Crystal	Symmetry	Functional	Result	measured
VTe	P4/nmm	hybrid DFT (HSE06)	calculated minimum direct band gap 0.74 eV	-
Na3ScIr2Te6	C2/m	r²SCAN+rVV10	calculated minimum direct band gap 0.97 eV	-
Os2GeSi	P2_1	DFT (r2SCAN)	calculated minimum direct band gap 0.55 eV	-
K6O(OH)4	P6_3mc	DFT (r2SCAN)	calculated minimum direct band gap 2.56 eV	-
AgCdAsS3	P4322	hybrid DFT (HSE06)	calculated minimum direct band gap 2.41 eV; D_calc 5.06 g/cm^3; signed distance to the hull of all other phases (positive above) 32 meV atom⁻¹	AgCdAsS3 (C2/c): band gap 2.2 eV (powder)
In3Al5O12	Ia-3d	hybrid DFT (HSE06)	calculated minimum direct band gap 4.32 eV; calculated E_g (with SOC) 4.26 eV; D_calc 5.40 g/cm^3; signed distance to the hull of all other phases (positive above) 58 meV atom⁻¹	-
GdSiS3	R-3	hybrid DFT (HSE06)	calculated minimum direct band gap 2.09 eV	-
Bi4(TeO3)4ICl3	P1	hybrid DFT (HSE06)	calculated minimum direct band gap 4.04 eV; calculated E_g (with SOC) 3.34 eV; D_calc 5.84 g/cm^3; signed distance to the hull of all other phases (positive above) 11 meV atom⁻¹	-
InGa2S3	C2/c	hybrid DFT (HSE06)	calculated minimum direct band gap 2.34 eV; calculated E_g (with SOC) 2.30 eV	-
RbHfAsS	R3m	hybrid DFT (HSE06)	calculated minimum direct band gap 1.96 eV; calculated E_g (with SOC) 0.91 eV	-
KScSe2	P6_3/mmc	hybrid DFT (HSE06)	calculated minimum direct band gap 3.15 eV; calculated E_g (with SOC) 2.20 eV; D_calc 3.84 g/cm^3; signed distance to the hull of all other phases (positive above) -117 meV atom⁻¹	-
(NH4)2ThW6(HS3)2(S2)4S2Cl12	P-1	HSE06+D3	calculated minimum direct band gap 3.04 eV; calculated E_g (with SOC) 2.89 eV; D_calc 4.23 g/cm^3; signed distance to the hull of all other phases (positive above) 150 meV atom⁻¹	-